r²SCAN predicts that Fe2 Ir2 Rh5 (P-1, triclinic) has a volume of 13.6 Å³/atom. r²SCAN gives Co6 Ge6 Ti1 (P6/mmm, hexagonal) a volume of 12.6 Å³/atom. r²SCAN gives I1 Ni1 O6 Rb2 (C2/m, monoclinic) a volume of 16.7 Å³/atom. r²SCAN predicts that ε-Cu3Sn (Pmmn, orthorhombic) has a volume of 14.0 Å³/atom. When it is measured, the volume is 14.05 Å³/atom (diffraction). r²SCAN predicts that Nb1 Ni14 Zn1 (P4/mmm, tetragonal) has a volume of 11.1 Å³/atom. r2SCAN+U gives Cd3 Np1 O6 (R-3, rhombohedral) a volume of 14.4 Å³/atom. r²SCAN gives Ca1 Cd2 (Imma, orthorhombic) a volume of 26.1 Å³/atom. r²SCAN predicts that La3 Sc1 Si2 (Immm, orthorhombic) has a volume of 27.9 Å³/atom. r2SCAN+rVV10 gives C10H24N2O4 (C2/m, monoclinic) a volume of 8.4 Å³/atom. In the lab, it shows a volume of 9.15 Å³/atom (298 K, diffraction). r2SCAN+rVV10 predicts that Ba4 Br4 Ir1 (C2/m, monoclinic) has a volume of 35.8 Å³/atom. r²SCAN predicts that Sr6N3H2Cl (P-3m1) has a volume of 20.9 Å³/atom. r2SCAN+rVV10 gives C5H6N2 (P212121) a volume of 8.6 Å³/atom. Experiment gives it a volume of 9.18 Å³/atom (150 K, diffraction). r2SCAN+rVV10 predicts that C2H3N5O2 (P21/c, monoclinic) has a volume of 9.9 Å³/atom. Measurements on it find a volume of 10.71 Å³/atom (200 K, diffraction). r²SCAN gives F6 Fr2 K1 Rh1 (Fm-3m, cubic) a volume of 19.2 Å³/atom. r²SCAN gives B4 Mo1 Ru2 (Immm, orthorhombic) a volume of 9.2 Å³/atom. r²SCAN gives MgNiGe (I4/mmm) a volume of 15.6 Å³/atom. As measured, MgNiGe (Pnma) has a volume of 15.25 Å³/atom (293 K, diffraction). r²SCAN gives Ag1 Ti3 Zn4 (Pmmm, orthorhombic) a volume of 15.5 Å³/atom. r2SCAN+rVV10 predicts that Cl6 Ir1 Sc1 (C2, monoclinic) has a volume of 23.3 Å³/atom. r²SCAN gives Y2ZnGa3 (Pmm2) a volume of 20.3 Å³/atom. r²SCAN predicts that Cu1 F12 K4 Mg3 (Im-3m, cubic) has a volume of 12.8 Å³/atom. r²SCAN gives Ni2 Si2 Th1 (I4/mmm, tetragonal) a volume of 15.8 Å³/atom. In the lab, it shows a volume of 15.87 Å³/atom (diffraction). r²SCAN gives Ca1 Ir4 Zn8 (I4/mmm, tetragonal) a volume of 15.7 Å³/atom. r2SCAN+rVV10 predicts that C3H9SBr (P21/m, monoclinic) has a volume of 10.3 Å³/atom. In the lab, it shows a volume of 11.15 Å³/atom (293 K, diffraction). r2SCAN+rVV10 gives manganese antimony telluride (C2/m, monoclinic) a volume of 31.2 Å³/atom. r²SCAN predicts that ScRh2Al (P4/mmm) has a volume of 14.8 Å³/atom. r2SCAN+rVV10 predicts that Cl6 K1 Mg1 Ru1 (P312, trigonal) has a volume of 26.0 Å³/atom. r²SCAN predicts that Y2Zn2InAl (Cm) has a volume of 21.6 Å³/atom. r²SCAN predicts that Fe2 Sc3 Sn4 (C2/m, monoclinic) has a volume of 21.2 Å³/atom. r²SCAN gives B2 Ru2 Sr1 (I4/mmm, tetragonal) a volume of 16.8 Å³/atom. r²SCAN predicts that ZrCoZn2 (Cmcm) has a volume of 15.1 Å³/atom. r2SCAN+rVV10 predicts that Ba3 Bi3 Ti1 (Cmce, orthorhombic) has a volume of 40.8 Å³/atom. r²SCAN predicts that Al3 Ge1 Pt4 Sr2 (P-4m2, tetragonal) has a volume of 19.7 Å³/atom.